First-principles data

* trigonal CsZnPuCl₆ (space group P312): r2SCAN+U magnitude of e²qQ/h at the Zn site 1.19 MHz, max. NQR freq. (Zn) 0.330 MHz, V_zz at the Cl nucleus 5.96 ×10²¹ V/m², EFG asymmetry parameter η at the Cl site 0.82, magnitude of e²qQ/h at the Cl site 11.8 MHz, max. NQR freq. (Cl) 6.52 MHz
* rhombohedral CsK₂Cu₃As₂ (space group R-3m): r2SCAN+rVV10 hydrostatic pressure coefficient of the energy gap -111 meV/GPa, computed volumetric deformation potential of the energy gap 3.20 eV, computed logarithmic volume derivative of the minimum direct bandgap 3.20 eV, bulk modulus 28.8 GPa
* orthorhombic Y₂CuGaGe₂ (space group Pmm2): r2SCAN formation energy -0.78 eV/atom
* monoclinic La₆GeAs₃S₂ (space group C2/m): r2SCAN+rVV10 ratio of absorption cross-section to particle volume for a small sphere suspended in water at wavelengths of 400 to 700 nm 12 μm²/μm³, ratio of absorption cross-section to particle volume for a small sphere suspended in water at wavelengths of 700 to 1350 nm 8.7 μm²/μm³
* La2PtAgGe4 (space group Amm2): r2SCAN incompressibility 92 GPa
* tetragonal Ta₂CrRh (space group P4/mmm): r2SCAN free-carrier plasma frequency 4.77 eV, Fermi velocity v_F (rms) 4.25 ×10⁵ m/s, ρ_0λ product 9.67 ×10⁻¹⁶ Ω m², ω_p,min 4.20 eV, largest intraband plasma frequency 5.03 eV, ρ × λ (best axis) 8.58 ×10⁻¹⁶ Ω m²
* CuAuIn (space group Imma): r2SCAN Re ε_r at 633 nm wavelength -14, Im(ε) at 633 nm 20
* trigonal Na₂U(PO₄)₂ (space group P-3): r2SCAN+U B/G 2.53, P-wave velocity V_P 4.38 km/s, transverse speed of sound 2.23 km/s, Debye velocity 2.50 km/s, Θ_D 303 K, lower limit of lattice thermal conductivity 0.81 W/m·K
* trigonal ordered ScMg₀.₅Zn₁.₅ (space group P-3m1): r2SCAN unscreened free-carrier plasma energy ħω_p 4.77 eV, lowest unscreened intraband plasma energy over electric-field directions 4.61 eV, lowest volume plasmon energy E_p 13.59 eV, solar-weighted absorptance of an optically thick sample 43 %, light transmittance τ_v of a 10 nm layer 31 %, spectral extent of optical hyperbolicity 0.00 eV
* triclinic Li₇Nb₈O₂₄ (space group P1): r2SCAN B/G 1.67, P-wave velocity V_P 6.55 km/s, transverse speed of sound 3.79 km/s, Debye velocity 4.20 km/s, Θ_D 564 K, lower limit of lattice thermal conductivity 1.6 W/m·K
* Ca2AuZn2P3 (space group P63/mmc): HSE06 computed band-gap energy 0.07 eV
* orthorhombic Li₃GaF₆ (space group Pna2₁): r2SCAN shifted to the HSE06 gap zero-frequency electronic refractive index 1.41, electronic part of the relative permittivity (ε_el) 1.98, n(589 nm) 1.41, long-wavelength Δn 0.011, 589 nm birefringence 0.012, Abbe number 120
* Bi2O3 (space group P42/nmc): r2SCAN bismuth 6s occupation number per atom 1.7, Bi 6s-band center vs. VBM (occupied states) -8.12 eV, bismuth 6p occupation number per atom 1.4, Bi 6p-band center vs. VBM (occupied states) -3.34 eV, oxygen 2p occupation number per atom 5.0, O 2p-band center vs. VBM (occupied states) -2.28 eV
* K2MnU2Se6 (space group C2/m): r2SCAN+rVV10 Mn magnetic moment 4.44 μB, U magnetic moment 2.07 μB
* tetragonal Y₂Mg₂Fe (space group I4/mmm): r2SCAN L* 81, a* -3, color parameter b* 3, CIELAB chroma C* 4
* triclinic TiNi₄Pt₇ (space group P-1): r2SCAN worst-axis ρ_0λ 14.7 ×10⁻¹⁶ Ω m², degree of transport spin polarisation 8 %
* monoclinic Y₃Mg₂Pd₄ (space group C2/m): r2SCAN Fermi-level density of states 0.47 per eV per atom
* tetragonal Tl₂NiCrF₆ (space group I4/mmm): r2SCAN+U ab-plane effective electron mass 0.79 m_0, effective electron mass in the c direction 0.49 m_0
* rhombohedral Ir₂Pd₃ (space group R-3m): r2SCAN Fermi-level DOS including spin-orbit effects 1.26 per eV per atom
* LiBa2Ag4Al5 (space group Amm2): r2SCAN ε_2^inter(0.5 eV) 60, ε_2^inter(0.75 eV) 41, ε_2^inter(1 eV) 32, ε_2^inter(1.25 eV) 25, ε_2^inter(1.5 eV) 26, ε_2^inter(2 eV) 25
* tetragonal Ba₂Pt₄Ga₃Bi (space group P-4m2): r2SCAN average volume per atom 22.3 Å³/atom
* rhombohedral MgPt₃(SO₄)₆ (space group R3): r2SCAN B/G 1.65, P-wave velocity V_P 4.53 km/s, transverse speed of sound 2.62 km/s, Debye velocity 2.91 km/s, Θ_D 369 K, lower limit of lattice thermal conductivity 0.99 W/m·K
* Ti2NbV2B6 (space group Cmmm): r2SCAN worst-axis ρ_0λ 30.3 ×10⁻¹⁶ Ω m²
* tetragonal LiBiF₄ (space group I4₁/a): r2SCAN bismuth 6s occupation number per atom 1.9, Bi 6s-band center vs. VBM (occupied states) -7.08 eV, bismuth 6p occupation number per atom 0.9, Bi 6p-band center vs. VBM (occupied states) -4.16 eV, fluorine 2p occupation number per atom 5.7, F 2p-band center vs. VBM (occupied states) -2.73 eV
* tetragonal ScHf₂Al₂ (space group P4/mbm): r2SCAN magnetic moment 0.09 μ_B/atom
* orthorhombic Fe₂Ni (space group Immm): r2SCAN ε_2^inter(3 eV) 14, ε_2^inter(5 eV) 5.9
* orthorhombic TiRh (space group Cmcm): r2SCAN average volume per atom 15.1 Å³/atom; vs experiment: TiRh (P4/mmm): volume = 14.60 Å³/atom (diffraction)
* Sc6Rh5Pd (space group Immm): r2SCAN unscreened free-carrier plasma energy ħω_p 4.55 eV, lowest unscreened intraband plasma energy over electric-field directions 3.79 eV, lowest volume plasmon energy E_p 10.92 eV, plasmonic quality factor −ε_1/ε_2 at 633 nm 0.50, solar-weighted absorptance of an optically thick sample 41 %, light transmittance τ_v of a 10 nm layer 47 %
* hexagonal Ca₃Ag₃AsP₂ (space group P-62m): r2SCAN phosphorus 3p occupation number per atom 4.7, band center ε_3p − E_F of occupied P states -3.05 eV
* monoclinic Ba₂Zr₃O₈ (space group C2/m): r2SCAN elastic stiffness C44 51.5 GPa, elastic stiffness C55 51.2 GPa, elastic stiffness C66 19.8 GPa, elastic stiffness C15 -2.3 GPa, elastic stiffness C25 -2.6 GPa, elastic stiffness C35 -19.0 GPa
* monoclinic C₇H₇LiO₄ (space group P2₁/c): r2SCAN+rVV10 shear modulus G 4.5 GPa, elastic modulus 12.4 GPa, Poisson ratio (ν) 0.37, crystallographic density D_x 1.50 g/cm3, bulk modulus 15.0 GPa, universal anisotropy index A^U 5.8
* Zr3Ni2Pd2Sb4 (space group Pm): r2SCAN free-carrier plasma frequency 1.28 eV, Fermi velocity v_F (rms) 2.07 ×10⁵ m/s, ρ_0λ product 68.3 ×10⁻¹⁶ Ω m², ω_p,min 0.81 eV, largest intraband plasma frequency 1.59 eV, ρ × λ (best axis) 52.4 ×10⁻¹⁶ Ω m²